Formula, Symmetry, Case, Method, Remark, Result, experiment
Al3 N1 P2, P3m1, -, PET-OMat-S (machine-learned potential), without LO-TO splitting, highest optical phonon frequency at Γ 656 cm⁻¹, -
rock-salt ZrN, Fm-3m, at 16 GPa, GGA-PBEsol, -, EPC constant λ 0.625; electronic mean free path ℓ at 300 K 7.382 nm, ZrN (Fm-3m) at ambient pressure: electron–phonon coupling constant 0.627 (by McMillan's formula from the critical temperature)
Al2 Li1 Rh1, Fm-3m, -, GGA-PBEsol, -, mean atomic volume 13.4 Å3/atom, volume 13.35 Å³/atom (diffraction)
Ag1 In1, P3m1, -, BLYP, -, ΔH_f 0.06 eV per atom, -
TiTaCu2, P4/mmm, -, DFT-LDA, -, net spin moment 0.00 μ_B/atom, -
Co3 Li1 Na2 O6, C2/m, -, GGA-PBE, doubtful, conduction-band effective mass 1.26 m_e, -
full-Heusler LiRhGa2, -, -, DFT-LDA, -, compression modulus 134 GPa, -
Mg3 S2, R32, -, DFT-LDA, -, ΔH_f -0.66 eV per atom, -
Al1 Cu2 Hf1, Fm-3m, lattice fixed to that of TiCu2Al, PET-OMAD-S (machine-learned potential), -, polycrystalline P-wave velocity 5.126 km s⁻¹; S-wave velocity of the polycrystalline material 2.374 km s⁻¹; Debye temperature derived from elastic moduli 336.7 K, -
Ga2 In1 N3, P3m1, -, TPSS, doubtful: the gap is so narrow that the bands may be inverted, hole effective mass (harmonic mean over directions) 0.141 m_e, -
La1 Lu1 O8 V2, I-4m2, -, PET-OMAD-S (machine-learned potential), -, S-wave velocity of the polycrystalline material 2.813 km s⁻¹; Debye temperature derived from elastic moduli 386.9 K, -
hcp Sc, P6_3/mmc, -, PET-OMAD-S (machine-learned potential), without LO-TO splitting, highest optical phonon frequency at Γ 194 cm⁻¹, highest zone-centre phonon 230.5 cm⁻¹ (inelastic neutron scattering)
zinc-blende GaAs, -, "(001) biaxial strain, ε = +1.2%", PET-MAD-S 1.6 (machine-learned potential), -, mean atomic volume 23.1 Å3/atom, unstrained GaAs (F-43m): volume 22.59 Å³/atom (diffraction)
wurtzite ZnO, -, "(0001) biaxial strain, ε = +2%", GGA-PBEsol, -, conduction-band effective mass 0.14 m_e, unstrained ZnO (P63mc): electron mass 0.27 m_e (mean value)
Se3 Te1 Zn4, P-43m, -, PET-OMAD-S (machine-learned potential), -, S-wave velocity of the polycrystalline material 2.216 km s⁻¹; Debye temperature derived from elastic moduli 256.4 K, -
Al2 Cu1 Ni1, P4/mmm, -, GGA-PBEsol, -, second-order elastic constant C13 131.8 GPa; second-order elastic constant C33 186.8 GPa; second-order elastic constant C44 117.8 GPa; direction-averaged Drude plasma frequency 6.635 eV; basal-plane Drude plasma energy ħω_p 6.872 eV; c-axis Drude plasma frequency 6.131 eV, -